## K2CuIn3Se6 (space group C2/c), on the r2SCAN+rVV10 structure
an optimally tuned hybrid with spin-orbit coupling results
computed minimum vertical gap between the valence and conduction bands: 2.47 eV

## KV₂O₄(IO₃)₃ (space group #46)
vdW-DF3-opt2 results
ΔEf: -1.34 eV per atom

## cesium cerium cadmium selenide (CsCeCdSe₃) (space group #63)
revPBE+D3 results
magnetic moment: 0.17 μ_B/atom

## monazite lanthanum(III) phosphate
DFT-LDA results
cell volume per atom: 12.3 Å^3/atom
observed: volume = 12.74 Å³/atom (diffraction)

## ilmenite cobalt titanium trioxide
DFT (PBEsol) results
cell volume per atom: 9.9 Å^3/atom
observed: volume = 10.31 Å³/atom (diffraction)

## YNi2B2C (space group I4/mmm)
optB86b-vdW results
longitudinal sound velocity: 6.88 km s⁻¹
speed of sound (shear): 3.51 km s⁻¹
Debye temperature: 525 K
observed: Debye temperature = 490 K (calorimetric, specific heat)

## TiBe12 (space group I4/mmm)
revPBE results
isotropic shear modulus: 130 GPa
tensile modulus (isotropic): 288 GPa
aggregate Poisson's ratio: 0.106
elastic stiffness c11: 341 GPa
elastic stiffness c12: -1.3 GPa
elastic stiffness c13: 34.1 GPa
observed: shear modulus = 127 GPa (ceramic, ultrasonic velocity), Young's modulus = 294.9 GPa (polycrystal, nanoindentation), Poisson's ratio = 0.099 (D2b)

## barium zinc tungstate (Ba₂ZnWO₆) (space group #225)
rev-vdW-DF2 results
ΔEf: -2.65 eV per atom

## C15 ZrFe₂ (space group #227)
HSE06+D3 results
length of lattice vector a: 7.120 Å
observed: a = 7.064 Å (C15)

## tetragonal FeTe (space group P4/nmm)
r2SCAN+rVV10, corrected for spin-orbit coupling results
ΔEf: -0.10 eV per atom

## rhombohedral S (space group R-3)
optB86b-vdW results
cell volume per atom: 22.8 Å^3/atom
observed: volume = 23.56 Å³/atom (183 K, diffraction)

## ordoñezite (zinc antimonate)
r2SCAN0 results
length of lattice vector a: 4.644 Å
lattice parameter c: 9.205 Å
observed: a = 4.66, c = 9.24 Å (tetragonal)

## zirconium tin sulfide (ZrSnS₃) (space group #62)
revPBE results
remark: it relaxed far from the starting structure; the highest polar mode's
νTO(Γ): 315 1/cm

## L12 trinickel silicide
r2SCAN meta-GGA results
cell volume per atom: 10.4 Å^3/atom

## AlB2-type terbium diboride
r2SCAN0 results
length of lattice vector a: 3.298 Å
lattice parameter c: 3.887 Å
observed: a = 3.296, c = 3.889 Å (diffraction)

## dipotassium peroxide (K₂O₂) (space group #64)
r2SCAN meta-GGA results
atomisation energy per atom: 3.02 eV per atom